Crystal	Space group	Functional	Static relative permittivity	experiment
O4 S1 Sn1	P2$_1$/m	r2SCAN+rVV10	19	-
Al1 Li1 S2	I-42d	DFT (r2SCAN)	6	-
Ir1 P1 Ti1	F-43m	r2SCAN+rVV10	23	-
SmBiB2O6	P-1	DFT (r2SCAN)	40	-
Cd1 F4 Li2	C2/m	DFT (r2SCAN)	7	-
S2 Sn1	Pnnm	r2SCAN+rVV10	68	S2 Sn1 (P-3m1): static permittivity = 6.2 (along c)
Ba2 Hf1 Se2 Te2	Pbam	r2SCAN+rVV10	22	-
Lu1 N3 W1	Pna2$_1$	r2SCAN+rVV10	53	-
La1 Na1 S2	R-3m	DFT (r2SCAN)	14	-
α-OsP$_4$	-	DFT (r2SCAN)	20	-
HgGaBSe4	I-4	r2SCAN+rVV10	13	-
Br3 I1 Zn1	Fddd	r2SCAN+rVV10	8	-
Na1 O6 Te2	C2/m	DFT (r2SCAN)	19	-
Bi1 Cl2 F1	Pnma	r2SCAN+rVV10	68	-
B7 O12 Y1	P-3	DFT (r2SCAN)	5	-
O2 Te1	P-42$_1$m	r2SCAN+D4	16	O2 Te1 (P41212): static permittivity = 23.4 (single crystal, 298 K)
Rb2 S4 Te1 Zn2	C2/m	r2SCAN+rVV10	16	-
ZnGeP2S6	R3	r2SCAN+D4	14	-
RuSbS	P21/c	DFT (r2SCAN)	27	-
I2 Pb2 Se1	P-3m1	r2SCAN+rVV10	34	-
Ra2SrBr6	P-62m	r2SCAN+rVV10	9	-
B2 Be2 Ca1 O6	P-1	DFT (r2SCAN)	8	-
Mg1 O6 Ta2	P4$_2$/mnm	DFT (r2SCAN)	31	static permittivity = 28 (ceramic, 298 K)
Cl1 O5 Sc1 Te2	P-1	r2SCAN+rVV10	18	-